Simulation summary

Crystal; Symmetry; System; Theory; Remark; Result; experimental value
cubic AlN; Fm3̄m; +0.75% uniaxial deformation along [001]; TASK; -; average electron effective mass 0.33 m₀; -
PdPt3Ga8; Pm-3m; -; SevenNet-l3i5 (machine-learned potential); -; lowest ω_opt(Γ) (< 0 if imaginary) 39.59 cm-1; -
Cu2SnSiH12; P-1; -; SevenNet-0 (machine-learned potential); -; "Hill shear modulus 25.23 GPa; Hill Young's modulus E_H 63.68 GPa; Poisson's ratio (Voigt–Reuss–Hill average) 0.262; longitudinal wave velocity of the polycrystalline aggregate 4.755 km s⁻¹; transverse elastic wave velocity in the polycrystal 2.700 km s⁻¹; Θ_D (elastic) 436.6 K"; -
InGaAsSb; Pmmm; -; DFT-PBEsol; -; "lattice parameter a 4.280 angstrom; b-axis length 4.456 angstrom; lattice parameter c 4.714 angstrom; ρ_calc 7.042 g/cm^3; mean nearest-neighbour (NN) spacing 3.089 angstrom"; -
VIrCoNi; Pmmm; -; DFT-r2SCAN; doubtful; mean atomic volume 12.0 Å^3/atom; -
orthorhombic Au₈In₂SnPbSb₄; Cmmm; -; DFT-HSE06; -; mean atomic volume 23.4 Å^3/atom; -
NiV2S4; C2/m; on the lattice of NiAl2S4; MACE-MPA-0 (machine-learned potential); -; "Hill shear modulus 24.44 GPa; Hill Young's modulus E_H 59.21 GPa; Poisson's ratio (Voigt–Reuss–Hill average) 0.211; longitudinal wave velocity of the polycrystalline aggregate 4.036 km s⁻¹; transverse elastic wave velocity in the polycrystal 2.442 km s⁻¹; Θ_D (elastic) 314.3 K"; -
orthorhombic Cs₂SeS₂; Cmc2₁; -3% uniaxial deformation along [001]; DFT-PBEsol; -; "harmonic mean of the directional hole effective masses 2.120 m₀; strain energy per atom 2.019 meV per atom; stress along the uniaxial loading direction (positive for tension) -0.631 GPa"; -
Sc3Ga2N5; I-4m2; -; DFT-HSE06; -; calculated direct band gap 3.224 eV; -
rhombohedral LiBiO₃; R3c; same cell size and shape as LiNbO₃; DFT (LDA); -; calculated E_g 1.02 eV; unstrained LiBiO3 (Pccn): band gap = 1.63 eV
triclinic C₆H₁₂N₂O₄; P1̄; pressurized to 1 GPa; HSE06+D3; -; "longest N bond length in the first coordination shell 1.051 angstrom; ΔV/V_0 -4.035 %"; -
CrCoGe; P63/mmc; -; WC; -; net magnetic moment μ 0.74 μB/atom; -
tetragonal Sc₂ZrPd; P4/mmm; +0.5% (001) biaxial strain; DFT (LDA); -; mean carrier speed at the Fermi energy 2.942 10⁵ m/s; -
tetragonal Fe₅Co₄Pt; P4/mmm; +2.4% uniaxial deformation along [001]; PET-OMat-S (machine-learned potential); -; mean atomic volume 12.0 Å^3/atom; -
Mo₂GaC MAX phase; P6₃/mmc; -; MACE-MPA-0 (machine-learned potential); -; mean atomic volume 13.3 Å^3/atom; -
Y4RuNi3; I4/mmm; I4/mmm order with 42% unlike pairs; r²SCAN+rVV10; -; "electronic density of states near the Fermi level (within about 0.4 eV) 0.594 states/eV per atom; ΔE relative to the P4/mmm configuration 10.78 meV per atom"; -
rhombohedral Ti₂Ta₅; R3̄m; -; PET-MAD-S 1.6 (machine-learned potential); -; mean atomic volume 17.8 Å^3/atom; -
orthorhombic NiTa₂O₆; Cmmm; -; mBJ; "not the ground state; doubtful"; harmonic mean of the directional hole effective masses 4.044 m₀; -
triclinic C₂₂H₁₈Cl₂N₂Pd; P1̄; pressurized to 6 GPa; HSE06+D3(BJ); -; calculated direct band gap 3.534 eV; -
Cr5Ir; P4/mmm; on the lattice of Co5Ir; HLE17; -; calculated E_g 0.00 eV; -
tetragonal AgIn₄AlSe₈; P4̄2m; -; DFT-PBEsol; -; lowest ω_opt(Γ) (< 0 if imaginary) 34.43 cm-1; -
rhombohedral ZrHgS₂; R3̄m; -; PET-OMAD-S (machine-learned potential); -; "Hill shear modulus 15.41 GPa; Hill Young's modulus E_H 38.45 GPa; elastic stiffness coefficient c11 90.72 GPa; elastic stiffness coefficient c12 17.10 GPa; elastic stiffness coefficient c13 4.03 GPa; elastic stiffness coefficient c33 30.95 GPa"; -
orthorhombic Sc₂TaNbO₈; Pnc2; +1.2% (001) biaxial strain; DFT-r2SCAN; -; calculated E_g 3.35 eV; -
Ni3HgAlGa; Pmmm; -1% biaxial strain in the (001) plane; DFT-r2SCAN; -; "electronic density of states near the Fermi level (within about 0.4 eV) 0.453 states/eV per atom; strain energy per atom 1.699 meV per atom; average in-plane stress (tensile positive) -2.017 GPa"; -
monoclinic Li₂Au₂SeS; C2/m; +0.5% (010) biaxial strain; PET-MAD-S 1.6 (machine-learned potential); -; mean atomic volume 23.7 Å^3/atom; -
Hf₂PbC MAX phase; -; -; DFT-r2SCAN; -; "ρ_calc 13.38 g/cm^3; mean nearest-neighbour (NN) spacing 2.491 angstrom; lattice parameter a 3.366 angstrom; lattice parameter c 14.57 angstrom; mean bond length between the Pb site and its 12 nearest neighbours 3.248 angstrom"; a = 3.358 Å (powder)
tetragonal PbZn₄S₅; I4̄m2; -; DFT-r2SCAN; -; ΔE_f -0.82 eV per atom; -
Ta7Cr; R-3m; -; SevenNet-l3i5 (machine-learned potential); -; incompressibility 200 GPa; -
CdAl2O4; P-42m; -; G0W0+BSE; -; refractive index at 589 nm including excitonic effects 1.784; -
stannite Cu2HgSiTe4; I-42m; at 4 GPa; DFT-PBEsol; -; mean atomic volume 25.8 Å^3/atom; -
SrTiV2O8; P-3m1; started as P-3m1; DFT-HSE06; -; calculated E_g 3.81 eV; -
tetragonal Cu₃Sn₂Sb; P4/mmm; -; WC; doubtful; electronic density of states near the Fermi level (within about 0.2 eV) 0.407 states/eV per atom; -